DFT results

monoclinic Na2Ni2B12O21 (C2/c) by r2SCAN+U => field gradient Vzz (Na) -0.83 ×10²¹ V/m², field gradient's asymmetry (Na) 0.63, quadrupole coupling size (Na) 2.09 MHz, highest NQR line (Na) 1.11 MHz, field gradient Vzz (Ni) 9.49 ×10²¹ V/m², field gradient's asymmetry (Ni) 0.19
monoclinic CaTmAgTe3 (P21/m) by r2SCAN+rVV10 shifted to the HSE06 gap => refractive index at 589 nm (nearly perpendicular to the ab plane) 3.24, refractive index at 589 nm (along b) 3.35, refractive index at 589 nm (at 6° from a) 3.42
C6H14Bi2I8N2O4S2 (P21) by r2SCAN+rVV10 => electrons per atom (filled shells, Bi 6p) 2.3, band centre from the valence band top (filled shells, Bi 6p) -3.25 eV, electrons per atom (filled shells, C 2p) 2.4, band centre from the valence band top (filled shells, C 2p) -6.41 eV, electrons per atom (filled shells, O 2p) 4.5, band centre from the valence band top (filled shells, O 2p) -5.01 eV
monoclinic BiCdO2I (P21/m) by r2SCAN+rVV10 shifted to the HSE06 gap => refractive index at 589 nm (along b) 2.34, refractive index at 589 nm (at 49° from c) 2.39, refractive index at 589 nm (at 40° from a) 2.48
rhombohedral K3Bi3MnSe8 (R-3m) by r2SCAN+rVV10 => volume 30.5 Å³ per atom
orthorhombic BaEr2CoO5 (Immm) by r2SCAN+U => quadrupole coupling size (Co) 137 MHz, highest NQR line (Co) 29.2 MHz
hexagonal CdSe (P63mc) by r2SCAN+rVV10 => bulk modulus 54 GPa [experiment: CdSe (wurtzite, P63mc): bulk modulus = 53 GPa]
tetragonal Ni3CuAl4 (P4/mmm) by r2SCAN meta-GGA (remark: metallic, and in good metals electrons carry most of the heat) => bulk over shear modulus 2.09, longitudinal sound speed 6.73 km/s, transverse sound speed 3.63 km/s, mean sound speed 4.06 km/s, Debye temperature 527 K, minimum lattice thermal conductivity 1.5 W/(m K)